First-principles data

With DFT-r2SCAN, we obtain for hexagonal Sc2Re3Os (P63/mmc) a mean atomic volume of 17 A^3/atom.
With r2SCAN+rVV10, we obtain for tetragonal RbBeP (P4/nmm) a mean atomic volume of 21 A^3/atom.
With r2SCAN+rVV10, we obtain for cubic Ba2AgSb (Fm-3m) a mean atomic volume of 35 A^3/atom.
Calculations on Nb3Os2Ir3 (P42/n) with DFT-r2SCAN yield a mean atomic volume of 15 A^3/atom.
Experiment gives Fe4C13O12S4 (P-1) a volume of 17.31 Å³/atom (296 K, diffraction). Calculations on triclinic Fe4C13O12S4 (P-1) with r2SCAN+rVV10 yield a mean atomic volume of 16 A^3/atom.
Calculations on Zr4V4Ge3Si (Pmmn) with DFT-r2SCAN yield a mean atomic volume of 17 A^3/atom.
As measured, TlAlO2 (R-3m) has a volume of 14.90 Å³/atom (diffraction). With DFT-r2SCAN, we obtain for rhombohedral TlAlO2 (R32) a mean atomic volume of 15 A^3/atom.
With r2SCAN+rVV10, we obtain for triclinic MgZn2In4Al3SnSbN12 (P1) a mean atomic volume of 13 A^3/atom.
Calculations on trigonal LiMg2AlTeSe3 (P-3m1) with r2SCAN+rVV10 yield a mean atomic volume of 23 A^3/atom.
With DFT-r2SCAN, we obtain for rhombohedral Ti3Ge2N6 (R-3m) a mean atomic volume of 11 A^3/atom.
With DFT-r2SCAN, we obtain for monoclinic Sc4SiTe3 (P2/c) a mean atomic volume of 24 A^3/atom.
Calculations on monoclinic Mg4CdO5 (C2/m) with DFT-r2SCAN yield a mean atomic volume of 10 A^3/atom.
With r2SCAN+U, we obtain for monoclinic Sr2ScV2O9 (Pm) a mean atomic volume of 14 A^3/atom.
With DFT-r2SCAN, we obtain for tetragonal LuUO4 (P4/mmm) a mean atomic volume of 12 A^3/atom.
Calculations on monoclinic Ca2ScSbN4 (P2/c) with r2SCAN+rVV10 yield a mean atomic volume of 13 A^3/atom.
Calculations on orthorhombic YZr4N6 (Cmcm) with DFT-r2SCAN yield a mean atomic volume of 13 A^3/atom.